{"compound": "NaBeP", "space_group": "No. 129", "system": "(100) facet, 13.1 Å slab", "method": "sX-LDA", "calculated smallest direct gap [eV]": 1.574}
{"compound": "GeSi5", "space_group": "No. 11", "system": "(010) facet, H-passivated thin film, t = 7.7 Å", "method": "HISS", "calculated smallest direct gap [eV]": 2.132}
{"compound": "CaNbO4", "space_group": "No. 2", "system": "(110) facet, 11.2 Å slab", "method": "DFT (r2SCAN)", "calculated smallest direct gap [eV]": 3.386}
{"compound": "Ba2ThCu2S5", "space_group": "C2/m", "system": "(010) surface, 8.1 Å film", "method": "DFT (r2SCAN)", "calculated smallest direct gap [eV]": 1.313}
{"compound": "Ba2BiNbO6", "space_group": "C2/m", "system": "(010) surface, 6.0 Å film", "method": "hybrid DFT (HSE06)", "calculated smallest direct gap [eV]": 4.334, "lab value": "Ba2BiNbO6 (double perovskite, R-3): smallest direct gap 3.24 eV (film, UV-vis transmission and reflection)"}
{"compound": "NaBaAgSnSe4", "space_group": "I-4", "system": "(100) surface, 11.1 Å film", "method": "N12-SX", "calculated smallest direct gap [eV]": 2.296}
{"compound": "AlHfNbO6", "space_group": "No. 102", "system": "(100) facet, 7.0 Å slab", "method": "hybrid DFT (HSE06)", "calculated smallest direct gap [eV]": 4.116}
{"compound": "Cu2HgSiSe2Te2", "space_group": "No. 42", "method": "HISS", "calculated smallest direct gap [eV]": 1.155}
{"compound": "Cs2CaF4", "space_group": "No. 139", "system": "(001) facet, 22.1 Å slab", "method": "hybrid DFT (HSE06)", "calculated smallest direct gap [eV]": 6.988}
{"compound": "ordered PbS0.8Se0.2", "space_group": "No. 87", "system": "(110) facet, 13.3 Å slab", "method": "HSE12", "calculated smallest direct gap [eV]": 2.009}
{"compound": "PtS2", "space_group": "Pbca", "method": "TPSS", "calculated smallest direct gap [eV]": 1.361}
{"compound": "ordered MgSe0.5Te0.5", "space_group": "No. 166", "system": "(10-10) facet, 10.4 Å slab", "method": "sX-LDA", "calculated smallest direct gap [eV]": 0.605}